Computed values

Formula	Symmetry	Case	Theory	Remark	Volume [Å³ per atom]	measured
antifluorite magnesium methanide	-	-	DFT (LDA)	-	12.9	-
BaZr3O6	R32, rhombohedral	P = 10 GPa	DFT (PBEsol)	-	12.8	-
HfZr2MoF12	R-3m, rhombohedral	-	PET-OMat-S (machine-learned potential)	-	19.5	-
In2SbAlN4	I-4, tetragonal	-	DFT (PBEsol)	-	14.8	-
MnCoPt2	Pmmm, orthorhombic	-	DFT (PBEsol)	-	13.3	-
ZrCo6Ge6	P6/mmm, hexagonal	-0.8% (11-20) biaxial strain	PET-OMAD-S (machine-learned potential)	-	12.6	unstrained ZrCo6Ge6 (P6/mmm): volume 13.32 Å³/atom (diffraction)
Li6CoMnN4	I222, orthorhombic	-0.75% (001) biaxial strain	PET-OMat-S (machine-learned potential)	-	8.9	-
TlSbGe2N4	I-4	-	PET-MAD-S 1.6 (machine-learned potential)	-	14.7	-
Ni2GaAl	P4/mmm, tetragonal	+2% (110) biaxial strain	DFT (PBE)	-	12.4	-
InCu7O4	P2/m, monoclinic	-	SevenNet-l3i5 (machine-learned potential)	-	13.8	-
BST 50/50	Amm2, orthorhombic	+3% (001) biaxial strain	PET-MAD-S 1.6 (machine-learned potential)	-	12.8	-
CdCoTe2	Cm, monoclinic	-	PET-OMat-S (machine-learned potential)	doubtful	30.7	-
HGaO2	Pa-3, cubic	-	MACE-MPA-0 (machine-learned potential)	-	7.7	HGaO2 (Pnma): volume 8.21 Å³/atom (303 K, diffraction)
AlB2-type TaB2	P6/mmm	at 4 GPa	SCAN	-	8.9	TaB2 (P6/mmm) at ambient pressure: volume 8.93 Å³/atom (diffraction)
FeCoPt	P3m1	-	EAM (force field)	-	12.3	-
InGaN2	P3m1	+3% biaxial strain in the (11-20) plane	DFT (PBEsol)	-	13.9	-
InGa2PAs2	P3m1, trigonal	uniaxial strain ∥ [11-20]: +1%	DFT (LDA)	-	23.5	-
ZrNbTa2Si4	Pmmm	-	PET-OMat-S (machine-learned potential)	-	16.4	-
Sn2Ge2Se3Te3	Cm, monoclinic	-	DFT (PBE)	-	28.7	-
hafnium titanate	P-4m2, tetragonal	P = 12 GPa	DFT (LDA)	-	9.5	-
CoPtNi	P3m1, trigonal	uniaxial strain ∥ [11-20]: +1.5%	DFT (PBEsol)	-	12.4	-
HfSiO4	R-3m	-	revTPSS	-	9.3	HfSiO4 (I41/amd): volume 10.73 Å³/atom (diffraction)
Na2Ta2P3Cl3	Amm2, orthorhombic	-	DFT (PBE)	-	20.8	-
Mn2Co4GeSb	R-3m, rhombohedral	-	DFT (LDA)	-	11.8	-
Mn2HgSn	Pmmm, orthorhombic	-	MACE-MPA-0 (machine-learned potential)	-	18.3	-
SrCaHf2O6	I-42m, tetragonal	-	MACE-MPA-0 (machine-learned potential)	-	13.5	-
HfTaTi2O8	Pmmm	+1% biaxial strain in the (001) plane	DFT (r2SCAN)	-	11.6	-
La4InSnSi4	P4/m	at 6 GPa	PET-OMAD-S (machine-learned potential)	-	22.3	-
BaPbTi2O6	Pmm2	-	DFT (PBE)	-	13.9	-
L12 Ni3Ge	Pm-3m	at 8 GPa	PET-OMAD-S (machine-learned potential)	-	10.5	-
matlockite-type lanthanum oxide chloride	-	-1.5% (001) biaxial strain	DFT (PBEsol)	-	18.7	unstrained LaOCl (P4/nmm): volume 19.46 Å³/atom (diffraction)
WTi3O8	C222, orthorhombic	-	DFT (PBEsol)	-	11.7	-